Computed values

formula & symmetry & system & method & remark & result & experimental value \\
\hline
AgSO4 & P-1 & Br substituting for S, 1 in 6 & DFT-HSE06 & - & electronic density of states near the Fermi level (within about 0.4 eV) 0.276 states/eV per atom & - \\
monoclinic MgY$_{2}$Cd$_{4}$ & C2/m & - & DFT-r2SCAN & - & bulk modulus K 60 GPa & - \\
orthorhombic Sr$_{3}$InAlSi$_{2}$ & Imm2 & (010) slab, 7.2 Å thick & DFT (LDA) & - & work function φ 2.5 eV & - \\
tetragonal Tl$_{3}$GaS$_{4}$ & I422 & - & MACE-MPA-0 (machine-learned potential) & - & atomic volume 26 Å³/atom & - \\
Ga6AlBAs8 & Pm & neutral As-on-Al antisite, 64-atom cell & DFT-HSE06 & - & theoretical E$_{LUMO}$ − E$_{HOMO}$ 0.000 eV & - \\
trigonal MgCd$_{5}$Se$_{2}$Te$_{4}$ & P3m1 & neutral Cd monovacancy (site 5 of 5), supercell size: 36 atoms & DFT-PBEsol & doubtful: the moment doesn't fit the electron count, so bands are partly filled on this k-mesh & net spin magnetisation per cell 1.109 μ_B; highest spin moment of any atom 0.135 μ_B & - \\
monoclinic InS (indium(II) sulfide) & C2/m & - & rev-vdW-DF2 & - & atomic volume 27 Å³/atom & InS (Pnnm): volume 23.29 Å³/atom (diffraction) \\
Ta5W5Mo2 & C2/m & neutral Ta vacancy (next to 2 Mo, 2 Ta and 4 W), 36-atom cell & DFT-HSE06 & - & electronic density of states near the Fermi level (within about 0.4 eV) 0.510 states/eV per atom & - \\
ZnIn2Se4 & - & Ga substituting for Zn in a sheet, 1 in 4 & DFT (LDA) & doubtful & theoretical maximum gap around the Fermi energy 0.464 eV & - \\
orthorhombic Cu$_{3}$BiS$_{4}$ & Pmn2$_{1}$ & (110) slab, 9.9 Å thick & DFT-r2SCAN & - & work function φ 5.0 eV & - \\
HfZrC & P3m1 & - & r2SCAN+SOC & - & electronic density of states near the Fermi level (within about 0.2 eV) 0.618 states/eV per atom; avg. Fermi velocity v$_{F}$ 3.348 10⁵ m/s & - \\
rhombohedral Ca$_{4}$HfNb$_{3}$N$_{8}$ & R$\bar{3}$m & - & DFT-PBEsol & - & electronic density of states near the Fermi level (within about 0.4 eV) 0.294 states/eV per atom & - \\